{"compound": "monoclinic Al7InO12", "space_group": "Pm", "method": "r²SCAN+rVV10", "volume [Å³ per atom]": 10.9}
{"compound": "Sr2ZnCd3Al2Si2", "space_group": "C2", "method": "HSE06 hybrid DFT", "volume [Å³ per atom]": 22.5}
{"compound": "rock-salt gallium(III) phosphide", "method": "MS2", "volume [Å³ per atom]": 16.8, "expt.": "GaP (F-43m): volume = 20.24 Å³/atom (diffraction)"}
{"compound": "orthorhombic GaAlN2", "space_group": "Pmmn", "method": "WC", "volume [Å³ per atom]": 8.9}
{"compound": "tetragonal YRh2NiB", "space_group": "P4/mmm", "method": "optB88-vdW", "volume [Å³ per atom]": 14.3}
{"compound": "MgLaRhSi2", "space_group": "I-4m2", "method": "MACE-MPA-0 (machine-learned potential)", "volume [Å³ per atom]": 19.0}
{"compound": "orthorhombic SrCaMgAsP", "space_group": "Cmc21", "method": "r2SCAN meta-GGA", "volume [Å³ per atom]": 25.6}
{"compound": "SiH3Br", "space_group": "Cmc21", "system": "at 4 GPa", "method": "DFT-LDA", "remark": "doubtful: it relaxed to a cell whose proportions differ from the given one's by over 8%", "volume [Å³ per atom]": 12.4}
{"compound": "cubic Si4GeC3", "space_group": "P-43m", "method": "r2SCAN meta-GGA", "volume [Å³ per atom]": 12.7}
{"compound": "monoclinic Mg3HgS3Se", "space_group": "Cm", "method": "PET-MAD-S 1.6 (machine-learned potential)", "volume [Å³ per atom]": 24.4}
{"compound": "monoclinic GaAlAs2", "space_group": "Cm", "method": "DFT-LDA", "volume [Å³ per atom]": 22.3}
{"compound": "tetragonal BaRu2BGe2", "space_group": "P4/mmm", "method": "SOGGA", "volume [Å³ per atom]": 17.4}
{"compound": "N", "space_group": "Immm", "method": "rev-vdW-DF2", "remark": "doubtful: two programs disagree under rev-vdW-DF2", "volume [Å³ per atom]": 21.3}
{"compound": "TaAl2Cu", "space_group": "P4/mmm", "method": "DFT-LDA", "volume [Å³ per atom]": 14.2}
{"compound": "tetragonal WRuCo2", "space_group": "I-4m2", "method": "HSE06 hybrid DFT", "remark": "doubtful", "volume [Å³ per atom]": 13.0}
{"compound": "tetragonal GaAsS4", "space_group": "I-4", "system": "at p = 1.5 GPa", "method": "MACE-MPA-0 (machine-learned potential)", "volume [Å³ per atom]": 23.7}
{"compound": "tetragonal TiCrN2", "space_group": "P4/mmm", "method": "BEEF-vdW", "volume [Å³ per atom]": 9.3}
{"compound": "rhombohedral LaScSbTe", "space_group": "R3m", "method": "HSE06 hybrid DFT", "volume [Å³ per atom]": 29.5}
{"compound": "triclinic Zn6S2Te3Se", "space_group": "P1", "method": "HISS", "volume [Å³ per atom]": 24.3}
{"compound": "orthorhombic CsKTlTaSe4", "space_group": "I222", "method": "r2SCAN meta-GGA", "volume [Å³ per atom]": 35.2}
{"compound": "trigonal BeZn2Se3", "space_group": "P3m1", "system": "at p = 1 GPa", "method": "GGA-PBEsol", "volume [Å³ per atom]": 20.3}
{"compound": "IrPt4", "space_group": "I4/m", "system": "-1% uniaxial strain along [110]", "method": "MACE-MPA-0 (machine-learned potential)", "volume [Å³ per atom]": 15.3}
{"compound": "rhombohedral KCuCl2", "space_group": "R-3m", "system": "+1% isotropic strain within the (0001) plane", "method": "SevenNet-l3i5 (machine-learned potential)", "volume [Å³ per atom]": 38.9}
{"compound": "orthorhombic NiAuIn", "space_group": "Imma", "method": "HISS+SOC", "volume [Å³ per atom]": 18.0}